BaSi2 [P4_332, cubic], at 4.5 GPa / DFT-PBEsol / mean atomic volume 23.2 Å3/atom; vs experiment: BaSi2 (P-3m1) at ambient pressure: volume = 25.20 Å³/atom (diffraction)
F6HgSn [R-3, rhombohedral] / DFT-PBEsol / mean atomic volume 15.5 Å3/atom
Ge2Pt3SiTi3 [Imm2, orthorhombic], -0.8% biaxial strain in the (001) plane / DFT-r2SCAN / mean atomic volume 17.2 Å3/atom
Cl2HgSSb2Se [Cm, monoclinic], +2% biaxial strain in the (100) plane / PET-OMat-S (machine-learned potential) (remark: doubtful: it relaxed to a cell whose proportions differ from the given one's by over 8%) / mean atomic volume 32.1 Å3/atom
NbTe2 [P63/mmc], +2% biaxial strain in the (0001) plane / r2SCAN+D3(BJ) / mean atomic volume 27.1 Å3/atom; vs experiment: unstrained NbTe2 (C2/m): volume = 26.20 Å³/atom (diffraction)
HfMn2Sb2 [I4/mmm, tetragonal] / rSCAN / mean atomic volume 20.1 Å3/atom
FeO9RuSr3Zr [P3m1, trigonal] / MACE-MPA-0 (machine-learned potential) / mean atomic volume 13.3 Å3/atom
AgAl2AuO4 [P-6m2, hexagonal] / N12 / mean atomic volume 10.9 Å3/atom
CrSi2 [P4/mmm] / WC (remark: not the ground state) / mean atomic volume 13.4 Å3/atom; vs experiment: CrSi2 (P6422): volume = 12.02 Å³/atom (diffraction)
Ni2Te3 [R-3, rhombohedral] / DFT-PBEsol / mean atomic volume 20.4 Å3/atom
B2Ga2Ru3 [Cmmm, orthorhombic] / DFT-r2SCAN / mean atomic volume 11.3 Å3/atom
AlCo2Fe [P4/mmm, tetragonal] / DFT-r2SCAN / mean atomic volume 11.3 Å3/atom